Computed values

Within r2SCAN+D3(BJ), hexagonal close-packed Ar is found to have a theoretical smallest valence-to-conduction band gap at the same k-point of 9.581 eV. As measured, Ar (Fm-3m) has a band gap of 14.2 eV (exciton series limit in absorption and reflection).

SnPbSi<sub>4</sub>CGe<sub>5</sub> in R3, no. 146 was studied in optB86b-vdW (remark: doubtful: it includes the strain energy of another functional's geometry), where its enthalpy of formation equals 0.31 eV atom⁻¹.

Within HISS, the Cr-Ga compound CrGa<sub>3</sub> in I4/mmm, no. 139 (remark: not the ground state) is found to have a mean density of states in a window of roughly ±0.2 eV centred on E<sub>F</sub> of 0.324 states/eV per atom, a spin polarization ratio near the Fermi energy of -0.71 % and a largest on-site spin moment of 4.045 Bohr magnetons.

Within r2SCAN, Pt<sub>2</sub>CoPdNi<sub>4</sub>Si<sub>4</sub> in Amm2, no. 38 ((001) plane strained biaxially by +1%) is found to have a lattice parameter a of 3.522 angstrom, a cell parameter along the b axis of 7.060 angstrom, a c-axis length of 11.92 angstrom, a calculated density of 10.12 g/cm^3, an average nearest-neighbor distance ⟨d<sub>NN</sub>⟩ of 2.288 angstrom and a smallest first-neighbour distance of platinum of 2.330 angstrom.